Formula & Symmetry & Case & lab value & Theory & Volume [Å³ per atom] \\
\hline
MoPt2-type Pt$_{2}$V & - & - & volume 14.39 Å³/atom (diffraction) & r²SCAN+SOC & 14.4 \\
Al$_{5}$N$_{2}$PAs$_{2}$ & R3m & at 2 GPa & - & PET-OMAD-S+D3(BJ) (machine-learned potential) & 16.1 \\
LiSb$_{3}$O$_{4}$Cl$_{2}$ & Amm2 & +2% biaxial strain in the (100) plane & - & DFT (PBEsol) & 16.7 \\
Sr2PdAl2Ga & P-6m2 & - & - & HSE06 hybrid DFT & 25.8 \\